Simulation summary

NiO8ICl (No. 146) by rVV10 -> calculated largest gap near E_F 0.970 eV, calculated E_LUMO − E_HOMO 0.970 eV
MgZnO2 (P3m1) by PBE+rVV10L -> calculated largest gap near E_F 1.721 eV, calculated E_LUMO − E_HOMO 1.721 eV [observed: Mg0.5Zn0.5O (alloy): band gap = 4.5 eV (film)]
lithium zinc nitride (LiZnN) (No. 216), lithium-site magnesium (Mg_{Li}), site fraction 1/16 by DFT (PBEsol) -> calculated largest gap near E_F 0.326 eV, calculated E_LUMO − E_HOMO 0.000 eV [observed: undoped LiZnN (F-43m): band gap = 1.98 eV (photoacoustic spectroscopy)]
Ga2TeSe, sheet by HSE06@PBE -> calculated largest gap near E_F 1.945 eV, calculated E_LUMO − E_HOMO 1.945 eV
ZrSnS4 (No. 156) by PBE+D3(BJ) -> calculated largest gap near E_F 0.905 eV, calculated E_LUMO − E_HOMO 0.905 eV
pyrochlore yttrium hafnate, hafnium-site indium (In_{Hf}), site fraction 1/8 by DFT (PBEsol) -> calculated largest gap near E_F 3.186 eV, calculated E_LUMO − E_HOMO 0.000 eV
InGa4YN6 (No. 156), nitrogen-site arsenic (As_{N}) (site 3 of 6), site fraction 1/18 by MS2 -> calculated largest gap near E_F 0.816 eV, calculated E_LUMO − E_HOMO 0.816 eV
GeSi3O8 (No. 5) by HSE06@PBE -> calculated largest gap near E_F 6.738 eV, calculated E_LUMO − E_HOMO 6.738 eV
InGaAlN3 (No. 156) by DFT-LDA -> calculated largest gap near E_F 0.770 eV, calculated E_LUMO − E_HOMO 0.770 eV
GeSi5N8 (No. 82), neutral missing nitrogen atom (V_{N}) (next to 1 Ge and 2 Si), supercell of 28 atoms by DFT-LDA -> calculated largest gap near E_F 1.241 eV, calculated E_LUMO − E_HOMO 0.087 eV
SnSi4C5 (No. 8) by GFN1-xTB (tight binding) -> calculated largest gap near E_F 1.787 eV, calculated E_LUMO − E_HOMO 1.787 eV
Mg3PAs (Pm), Ag substituting for Mg (site 2 of 3), 1 in 18 by DFT (PBE) -> calculated largest gap near E_F 0.852 eV, calculated E_LUMO − E_HOMO 0.000 eV
Sc2Ga2SiO8 (C2/m), neutral O vacancy (next to 3 Ga and 1 Sc), 39-atom cell by DFT (PBE) -> calculated largest gap near E_F 2.581 eV, calculated E_LUMO − E_HOMO 2.581 eV
In3P2As (No. 156) by HSE06+D3(BJ) -> calculated largest gap near E_F 0.815 eV, calculated E_LUMO − E_HOMO 0.815 eV
MgZnSn4O10 (No. 38) by HSE06@PBE -> calculated largest gap near E_F 3.136 eV, calculated E_LUMO − E_HOMO 3.136 eV
alpha-quartz silicon(IV) oxide, neutral missing oxygen atom (V_{O}), supercell of 27 atoms by DFT-LDA -> calculated largest gap near E_F 5.281 eV, calculated E_LUMO − E_HOMO 5.281 eV [observed: undoped SiO2 (P3121): band gap = 8.6 eV (XPS valence edge plus core-level electron energy loss onset)]
GeSi3 (No. 160), neutral missing germanium atom (V_{Ge}), 28-atom supercell under +1.5% (0001) biaxial strain ({111} of the parent cubic lattice) by hybrid DFT (HSE06) -> calculated largest gap near E_F 0.621 eV, calculated E_LUMO − E_HOMO 0.000 eV
Ag3ClBr2 (P-3m1) by HSEsol -> calculated largest gap near E_F 1.937 eV, calculated E_LUMO − E_HOMO 1.937 eV
sodium yttrium tetrafluoride (NaYF4) (No. 166) by DFT (r2SCAN) -> calculated largest gap near E_F 7.472 eV, calculated E_LUMO − E_HOMO 7.472 eV
Al4P3Sb (No. 1), phosphorus-site silicon (Si_{P}) (site 2 of 3), site fraction 1/12 by PBE0 -> calculated largest gap near E_F 1.125 eV, calculated E_LUMO − E_HOMO 0.000 eV
MgZn3O4 (P3m1) by mBJ -> calculated largest gap near E_F 3.003 eV, calculated E_LUMO − E_HOMO 3.003 eV [observed: Mg0.25Zn0.75O (alloy, wurtzite, P63mc): band gap = 3.8 eV (film, 300 K, optical absorption)]
Ga2AlN3 (No. 186) by HSE03 -> calculated largest gap near E_F 3.372 eV, calculated E_LUMO − E_HOMO 3.372 eV [observed: Ga2AlN3 (alloy, P63mc): band gap = 4.09 eV (film, photoluminescence peak)]
Bi3SbSe2Te4, sheet by HSE06@PBE -> calculated largest gap near E_F 1.399 eV, calculated E_LUMO − E_HOMO 1.399 eV
cubic zinc fluorozirconate by DFT-LDA -> calculated largest gap near E_F 6.136 eV, calculated E_LUMO − E_HOMO 6.136 eV
carborundum (SiC) (No. 156), carbon-site phosphorus (P_{C}) (site 4 of 5), site fraction 1/20 by revTPSS -> calculated largest gap near E_F 0.859 eV, calculated E_LUMO − E_HOMO 0.000 eV [observed: undoped SiC (8H, P63mc): band gap = 2.86 eV (indirect, exciton gap)]
cubic SrTiO3 (Pm-3m), Ga substituting for Ti, 1 in 8 by HSEsol -> calculated largest gap near E_F 3.129 eV, calculated E_LUMO − E_HOMO 0.000 eV [observed: undoped SrTiO3 (cubic perovskite, Pm-3m): band gap = 3.2 eV]
KAgTe (No. 129), neutral tellurium-on-silver antisite (Te_{Ag}), supercell of 24 atoms by DFT (PBEsol) -> calculated largest gap near E_F 0.476 eV, calculated E_LUMO − E_HOMO 0.000 eV
Na2PS3 (No. 12) by PBE+D3 -> calculated largest gap near E_F 2.758 eV, calculated E_LUMO − E_HOMO 2.758 eV
InGa3Al2N6 (P3m1) by HSE06@PBE -> calculated largest gap near E_F 2.058 eV, calculated E_LUMO − E_HOMO 2.058 eV
InGaAl2O6 (No. 146) by DFT (PBE) -> calculated largest gap near E_F 3.028 eV, calculated E_LUMO − E_HOMO 3.028 eV
Na14Mn2O9 (P-3) by HSE03 (remark: doubtful) -> calculated largest gap near E_F 1.508 eV
InAlN2 (No. 160) by rev-vdW-DF2 -> calculated largest gap near E_F 0.807 eV, calculated E_LUMO − E_HOMO 0.807 eV [observed: Al0.5In0.5N (alloy, wurtzite, P63mc): optical gap = 2.56 eV (film, sputtered on sapphire, degenerate n-type 10^20-10^21 cm-3, Burstein-Moss shifted)]